Computed values

| compound | symmetry | system | theory | average volume per atom [Å3/atom] | experiment |
|---|---|---|---|---|---|
| FrRbAg2Te2 | P-3m1 | - | hybrid DFT (HSE06) | 37.3 | - |
| BaBiO6SbSr | Cm | - | DFT (r2SCAN) | 15.3 | - |
| Co4NbTa4W2Zr | Amm2 | - | r2SCAN+SOC | 15.2 | - |
| Ir4P4Te3S | R3 | -1.5% biaxial strain in the (0001) plane | MACE-MPA-0 (machine-learned potential) | 17.8 | - |
| SiZn2 | Fm-3m | - | PET-OMAD-S (machine-learned potential) | 16.4 | - |
| AlTaTiW | F-43m | - | SOGGA | 16.0 | - |
| Hg3Mg3S5Te | P3m1 | - | DFT (r2SCAN) | 25.7 | - |
| AgTi3 | Pm-3n | -3% (001) biaxial strain | r2SCAN+SOC | 16.1 | unstrained AgTi3 (P4/mmm): volume = 17.31 Å³/atom (diffraction) |